DFT results

With RPBE, we obtain for the YPd2Cu6Au4 (001) surface [Immm, no. 71] (remark: on the YPd2Au2 side of (001), nearest to Pd and Y) a RPBE activation energy for CO2 dissociation from the gas phase of 0.81 eV, an activation barrier Ea for CO2(ads) dissociation calculated with the RPBE functional of 1.49 eV, a transition-state energy ETS for dissociative adsorption of CO2 with the RPBE functional of 0.81 eV and a dissociative chemisorption energy of CO2 with fragments on neighbouring sites at the RPBE level of 0.37 eV.
With r2SCAN, we obtain for the HoCuZn2O4 (11-21) surface [P-3m1, no. 164] a surface energy σ of 1.13 J m⁻².
In the lab, ZnSiP2 (I-42d) shows a bulk modulus of 97.5 GPa (powder). Calculations on chalcopyrite-type zinc silicon phosphide with r²SCAN+rVV10 yield a compression modulus of 96 GPa.
Calculations on CoGaAl2O6 [P2/c, no. 13] with r2SCAN yield a cell volume per atom of 8.8 A^3/atom.
Calculations on the NaMoO3 (211) surface [Im-3, no. 204] with r2SCAN yield a surface energy σ of 1.28 J m⁻².
Calculations on the Sc2Ta3Ge4 (011) surface [Pnma, no. 62] with r2SCAN yield a surface energy σ of 1.92 J m⁻².
With r²SCAN+rVV10, we obtain for the LaDyO2Cl2 (001) surface [P21/m, no. 11] (remark: 4f levels left out) an E_vac − E_VBM of 7.57 eV.
Calculations on GaAl7Sb8 [P3m1, no. 156] with r2SCAN yield a density ρ of 4.35 g/cm3, an E_hull (compound itself excluded from the hull) of 9 meV atom⁻¹ and an atomisation energy per atom of 3.28 eV atom⁻¹.
With r2SCAN, we obtain for Ti2Ge2SbTe [P4/nmm, no. 129] a cell volume per atom of 20.2 A^3/atom.
Calculations on KSc22C17 [P-1, no. 2] with r2SCAN yield a computed electronic band gap of 0.00 eV.
With r²SCAN+rVV10, we obtain for the RbTlPdI4 (112) surface [P4/mmm, no. 123] (against: TiO2) (remark: about 1.2 eV less on a face of like energy) an IE (semilocal DFT) of 5.87 eV and an EA (semi-local DFT) of 4.94 eV.
In the lab, LaAsO4 (P21/c) shows a formation enthalpy of -1556.9 kJ/mol (298 K). With HSE06, we obtain for lanthanum arsenate [I41/amd, no. 141] a formation energy from the elements of -2.49 eV atom⁻¹.